First-principles data

| crystal | space group | theory | result | lab value |
|---|---|---|---|---|
| ordered Cd0.75Zn0.25S | I-42m, tetragonal | r²SCAN | computed min. direct gap 1.73 eV | - |
| CuIn5S8 thiospinel | - | HSE06 | computed min. direct gap 1.24 eV | CuIn5S8 (alloy, Fd-3m): smallest direct gap 1.62 eV (300 K, photoresponse edge of a surface barrier) |
| As1 Se2 | C2, monoclinic | HSE06 | computed min. direct gap 1.89 eV; computed band-gap energy (incl. SOC) 1.73 eV | - |
| ScInS3 | Fddd | HSE06 | computed min. direct gap 2.15 eV | - |